| formula | space group | theory | remark | result | experimental value |
|---|---|---|---|---|---|
| KAgH$_2$ | I4/mcm | r2SCAN | - | theoretical least direct gap 2.32 eV | - |
| PtSc$_2$MoO$_6$ | Cmmm | HSE06 | - | theoretical least direct gap 2.10 eV | - |
| LiAl$_3$P$_2$S$_2$ | P$\bar{4}$m2 | HSE06 | - | theoretical least direct gap 2.90 eV | - |
| Li3LaI6 | C2 | HSE06 | - | theoretical least direct gap 4.12 eV | - |
| Rb2K4S3 | C2/m | r2SCAN | - | theoretical least direct gap 2.62 eV | - |
| Sr$_3$Sc$_2$O$_5$Se | P4/mmm | r2SCAN | - | theoretical least direct gap 3.71 eV | - |
| Na3Bi | Fm-3m | HSE06 | - | theoretical least direct gap 0.13 eV | Na3Bi (P63/mmc): band gap 0.36 eV (film, 1 layer, 5 K, scanning tunnelling spectroscopy) |
| LuAgCu$_4$S$_4$ | P2/c | HSE06 | - | theoretical least direct gap 2.05 eV; density 6.28 g/cm³; energy above competing phases 51 meV/atom | - |
| Na$_2$Se$_3$ | Cmc2$_1$ | HSE06 | - | theoretical least direct gap 1.44 eV | - |
| TbNbO4 | C2/m | HSE06 | 4f levels left out | theoretical least direct gap 5.47 eV | - |
| AlBO$_3$ | Pna2$_1$ | r2SCAN | - | theoretical least direct gap 7.26 eV | - |
| PbLu$_2$Se$_4$ | Cmc2$_1$ | HSE06+D3 | - | theoretical least direct gap 2.31 eV; density 8.07 g/cm³; energy above competing phases -2 meV/atom | PbLu2Se4 (orthorhombic, Pnma): density 7.8206 g/cm³ (calculated from X-ray cell) |
| VO$_2$ | C2/m | r2SCAN | - | theoretical least direct gap 0.09 eV | - |
| LaBiCu2S4 | P21 | HSE06 | - | theoretical least direct gap 2.16 eV | - |
| Cs$_3$LuCl$_6$ | P2$_1$/c | HSE06 | - | theoretical least direct gap 6.77 eV | - |
| Ge$_5$Sb$_4$I$_{10}$ | P$\bar{3}$m1 | HSE06 | - | theoretical least direct gap 0.38 eV | - |